Calculated properties

Q: What does HSE give for Ba3Sr3Sb2N2 (P63/mmc)?
A: The calculated minimum direct band gap is 1.38 eV.

Task: estimate the HSE result for Cd1 Ga2 N4 Sn1 (I-42m, no. 121).
Answer: calculated minimum direct band gap 1.37 eV

Task: estimate the HSE result for BaTi4O9 (Pmmn).
Answer: calculated minimum direct band gap 4.69 eV and calculated band gap with SOC 4.43 eV
When it is measured, the band gap is 3.7 eV.

Q: What does HSE give for Cu2GeSeS2 (Imm2)?
A: The calculated minimum direct band gap is 0.72 eV.

Task: estimate the HSE result for Al1 Nb1 O6 Sr2 (Fm-3m, no. 225).
Answer: calculated minimum direct band gap 4.61 eV, calculated band gap with SOC 4.58 eV, calculated density 5.54 g cm⁻³ and energy above the convex hull of competing phases -30 meV atom⁻¹

Q: What does HSE give for Er3 Ga1 S6 (Pnnm, no. 58) (remark: 4f levels left out)?
A: The calculated minimum direct band gap is 1.74 eV and the calculated band gap with SOC is 1.71 eV.
When Er3 Ga1 S6 (Cmc21) is measured, the band gap is 3.08 eV (powder, optical absorption edge).

Q: What does HSE give for Cl18 K1 Na1 Nb6 Sr1 (R3, no. 146)?
A: The calculated minimum direct band gap is 1.59 eV, the calculated band gap with SOC is 1.58 eV, the calculated density is 3.34 g cm⁻³ and the energy above the convex hull of competing phases is 9 meV atom⁻¹.

Task: estimate the HSE result for (H₃O)MgZr₂(HSO₄)(SO₄)₅·3H₂O (P1, no. 1).
Answer: calculated minimum direct band gap 5.76 eV

Q: What does HSE give for Co1 Ge1 Te1 (Pbca, no. 61)?
A: The calculated minimum direct band gap is 0.87 eV.
Experiment gives Co1 Ge1 Te1 (Pbca) a band gap of 0.6 eV (orthorhombic, approximate).

Q: What does HSE give for Cd2 Cu1 Ga1 S4 (Pmn2₁, no. 31)?
A: The calculated minimum direct band gap is 1.95 eV.

Task: estimate the HSE result for Ca1 N6 Ti4 (Cmcm, no. 63).
Answer: calculated minimum direct band gap 1.46 eV

Task: estimate the r2SCAN0 result for Ag8 Bi7 Cr1 F32 (C2/m, no. 12).
Answer: calculated minimum direct band gap 4.98 eV, calculated density 6.90 g cm⁻³ and energy above the convex hull of competing phases 35 meV atom⁻¹

Task: estimate the r²SCAN result for ordered Mg₀.₇₅Cd₀.₂₅S (P-43m, no. 215).
Answer: calculated minimum direct band gap 3.29 eV

Task: estimate the HSE result for Mn1 Mo2 Se4 (C2/m, no. 12).
Answer: calculated minimum direct band gap 1.07 eV and calculated band gap with SOC 1.07 eV

Q: What does HSE give for Br9 C2 La5 (P-1, no. 2)?
A: The calculated minimum direct band gap is 2.32 eV.

Task: estimate the HSE result for Pb3Zr2TiO9 (P3m1).
Answer: calculated minimum direct band gap 4.01 eV and calculated band gap with SOC 3.75 eV

Q: What does HSE give for Al1 B2 Bi1 O6 (R-3, no. 148)?
A: The calculated minimum direct band gap is 5.80 eV.

Q: What does r2SCAN+rVV10 give for ordered Ga₀.₂Al₀.₈Sb (Imm2, no. 44)?
A: The calculated minimum direct band gap is 1.51 eV.
Measurements on Ga0.2Al0.8Sb (alloy, F-43m) find a band gap of 1.49 eV (300 K, cast ingot, p-type 8.6e17 to 2.8e18 cm-3, optical).

Task: estimate the HSE result for Fe1 S1 Sb1 (P2₁/c, no. 14).
Answer: calculated minimum direct band gap 1.70 eV

Q: What does HSE give for Ge1 Ni1 O3 (R-3, no. 148)?
A: The calculated minimum direct band gap is 4.95 eV, the calculated density is 6.21 g cm⁻³ and the energy above the convex hull of competing phases is 25 meV atom⁻¹.

Q: What does HSE give for O4 Pb2 Sn1 (Pbam, no. 55)?
A: The calculated minimum direct band gap is 3.29 eV.

Task: estimate the HSE result for Li1 Mg4 O16 P4 Sc1 (P-1, no. 2).
Answer: calculated minimum direct band gap 6.57 eV

Q: What does HSE give for La1 O9 P3 (C222₁, no. 20)?
A: The calculated minimum direct band gap is 7.53 eV, the calculated density is 3.40 g cm⁻³ and the energy above the convex hull of competing phases is -15 meV atom⁻¹.
As measured, La1 O9 P3 (amorphous) has a density of 3.26 g/cm³ (melt-quenched glass).

Q: What does HSE give for ordered Hg₀.₄Cd₀.₆Se₀.₂S₀.₈ (I-4m2, no. 119)?
A: The calculated minimum direct band gap is 1.04 eV.

Task: estimate the HSE result for calcite-type ScBO₃ (R-3c, no. 167).
Answer: calculated minimum direct band gap 6.30 eV

Task: estimate the HSE result for Sn2O3 (P21/c).
Answer: calculated minimum direct band gap 2.62 eV

Task: estimate the HSE result for Ba1 O13 Ti6 (P-1, no. 2).
Answer: calculated minimum direct band gap 4.42 eV, calculated density 4.58 g cm⁻³ and energy above the convex hull of competing phases 10 meV atom⁻¹

Q: What does HSE give for Ca1 Cr2 La1 O6 (Pmn2₁, no. 31)?
A: The calculated minimum direct band gap is 1.33 eV.

Q: What does HSE give for As1 I1 Zn2 (I-42d, no. 122)?
A: The calculated minimum direct band gap is 2.14 eV, the calculated band gap with SOC is 1.94 eV, the calculated density is 4.94 g cm⁻³ and the energy above the convex hull of competing phases is -3 meV atom⁻¹.

Q: What does HSE give for LaNbO4 (Cmc21)?
A: The calculated minimum direct band gap is 4.61 eV and the calculated band gap with SOC is 4.41 eV.
In experiments on LaNbO4 (monoclinic fergusonite, C2/c), the band gap is 4.35 eV (powder, UV-vis diffuse reflectance).

Task: estimate the HSE06+D3 result for CaZn2As2 (P-3m1).
Answer: calculated minimum direct band gap 1.38 eV, calculated band gap with SOC 1.17 eV, calculated density 5.34 g cm⁻³ and energy above the convex hull of competing phases -103 meV atom⁻¹
In experiments on it, the density is 5.06 g/cm³ (CaAl2Si2 type, X-ray density, X-ray diffraction).

Q: What does HSE give for Ca4 O5 Zn1 (I4, no. 79)?
A: The calculated minimum direct band gap is 5.01 eV.